InGa₄N₅ [I-4, #82]
functional: HSE06@PBE
calculated maximum bandgap in the neighbourhood of the Fermi energy: 2.312 eV
calculated ε(lowest unoccupied) − ε(highest occupied): 2.312 eV
experiment: InGa4N5 (alloy, P63mc): band gap = 2.58 eV (film, 51 nm, band-edge photoluminescence peak)

W3MoSe8 [Pmm2], neutral O interstitial, 24-atom cell
functional: HSE06 hybrid DFT
calculated maximum bandgap in the neighbourhood of the Fermi energy: 0.776 eV
calculated ε(lowest unoccupied) − ε(highest occupied): 0.776 eV

Mo₄SSe₇ [Pm, #6]
functional: rev-vdW-DF2
calculated maximum bandgap in the neighbourhood of the Fermi energy: 0.682 eV
calculated ε(lowest unoccupied) − ε(highest occupied): 0.682 eV

B₃N₂P [R32, #155], Si_{N} (site 2 of 2), 1-in-12 replacement
functional: PBE+D3
calculated maximum bandgap in the neighbourhood of the Fermi energy: 0.633 eV
calculated ε(lowest unoccupied) − ε(highest occupied): 0.000 eV

BaCl2 [Pnma]
functional: HSE06@PBE
calculated maximum bandgap in the neighbourhood of the Fermi energy: 6.333 eV
calculated ε(lowest unoccupied) − ε(highest occupied): 6.333 eV

HgMg₃S₂Se₂ [P3m1, #156], As_{Se} (next to 1 Hg and 3 Mg), 12.5% As doping
functional: HSE03
calculated maximum bandgap in the neighbourhood of the Fermi energy: 1.327 eV
calculated ε(lowest unoccupied) − ε(highest occupied): 0.000 eV
largest local spin magnetic moment μ_spin: 0.312 μB

ScInAl₂N₄ [P3m1, #156], In_{Sc}⁰, 32-atom simulation cell
functional: DFT (PBEsol)
calculated maximum bandgap in the neighbourhood of the Fermi energy: 1.401 eV
calculated ε(lowest unoccupied) − ε(highest occupied): 1.401 eV

InAl₂As₃ [Imm2, #44]
functional: r2SCAN meta-GGA
calculated maximum bandgap in the neighbourhood of the Fermi energy: 1.417 eV
calculated ε(lowest unoccupied) − ε(highest occupied): 1.417 eV